rev-vdW-DF2 gives N4Nb2TaZr in P3m1 (remark: doubtful: it includes the strain energy of another functional's geometry) a formation enthalpy of -1.4 eV atom⁻¹. RPBE+D3 gives AlIn5Sb6 in P3m1 (remark: doubtful: it includes the strain energy of another functional's geometry) a formation enthalpy of -0.1 eV atom⁻¹. MS2 predicts that Ag5In in Pmm2 has an average DOS within approximately ±0.4 eV of the Fermi level of 0.280 states/eV per atom. PW91 predicts that K2NiO2 in I4/mmm (-2.4% biaxial strain in the (001) plane) has a maximum local spin moment of 1.265 μB, a strain energy per atom of 4.355 meV/atom and an average in-plane stress (tensile positive) of -1.508 GPa. PET-OMAD-S+D3(BJ) (machine-learned potential) gives AlGa3N4 in Pm (+2.4% uniaxial strain along [010]) a strain energy per atom of 5.397 meV/atom and a uniaxial stress (+ tensile, − compressive) of 6.505 GPa. PW91 gives O3S3V2Y2 in P-4m2 an average DOS within approximately ±0.2 eV of the Fermi level of 0.370 states/eV per atom, a near-E_F spin polarization of 87.72 % and a maximum local spin moment of 1.690 μB. r2SCAN gives Ni4Pt3 in C2/m (spins alternating (010) planes) (remark: doubtful: it includes the strain energy of another functional's geometry) a relative energy E_rel (FM-initialized state taken as zero) of 91.13 meV per Ni atom. r2SCAN predicts that C2NbTa in P4/mmm has a density of 11.05 g/cm3, a mean nearest-neighbor separation of 2.235 Å, a cell length a of 3.165 Å, a lattice parameter c of 4.469 Å and a mean C-site bond distance (CN = 6) of 2.237 Å. LAK gives CdO5Zn4 in I-4m2 (remark: doubtful: it includes the strain energy of another functional's geometry) a formation enthalpy of -1.7 eV atom⁻¹. LDA gives Cu2GaO4Sc in P-3m1 an electron effective mass of 0.47 m0. r2SCAN predicts that CN2Ta3 in C2/m (+1% uniaxial strain along [100]) has a cell length a of 10.18 Å, a b-axis lattice constant of 4.367 Å, a lattice parameter c of 6.279 Å, a density of 14.74 g/cm3, a mean nearest-neighbor separation of 2.179 Å and a distance from tantalum to the closest atom in its first coordination shell of 2.158 Å. PBEsol+D3(BJ) gives rutile germanium dioxide in P4_2/mnm an average volume per atom of 10 Å3/atom. In experiments on it, the volume is 9.21 Å³/atom (diffraction). PBE gives Ba2O6RuTi in P4/mmm (at 4 GPa) a calculated bandgap of 0.0 eV. PBE+U predicts that Cs3Mn2O8V in P-3m1 has an average volume per atom of 18 Å3/atom. HSE06 predicts that wurtzite AlN in P63mc (+1.6% biaxial strain in the (10-10) plane, other dimensions held) has a calculated E_g^dir of 5.287 eV. Experiment gives unstrained AlN (adamantine, P63mc) a band gap of 6.2 eV (300 K). EAM (force field) gives Fe6Pd5Pt in P4/mmm (-2.4% uniaxial strain along [100]) a strain energy per atom of 3.945 meV/atom and a uniaxial stress (+ tensile, − compressive) of -4.151 GPa. PBEsol gives NbTaW2 in P4mm a calculated bandgap of 0.0 eV. PBEsol gives BaCaFe2O6 in P4/mmm (spins ferromagnetic) a formation enthalpy of -2.0 eV atom⁻¹. LDA gives hexagonal diamond (carbon) (at 4 GPa) an electron effective mass of 0.37 m0. When C (diamond, Fd-3m) at ambient pressure is measured, the electron mass is 0.386 m_e (single crystal, conductivity, time-resolved cyclotron resonance). r2SCAN predicts that a 2D form of S2SnZn (on the lattice of SnZnSe2) (remark: doubtful) has an EA of 4.7 eV. GLLB-SC gives ClPSi in P1 (-0.8% uniaxial strain along [001]) a direction-averaged hole mass m_h (harmonic mean) of 0.515 m0. LDA predicts that AgO2Sc in I4_1/amd (remark: doubtful: the gap is so narrow that the bands may be inverted) has an electron effective mass of 0.36 m0. MACE-MPA-0 (machine-learned potential) predicts that LiMgPt4 in P-6 has a K_0 of 154 GPa. PBE gives NaNb2O6Sc in P4/mmm an average volume per atom of 13 Å3/atom.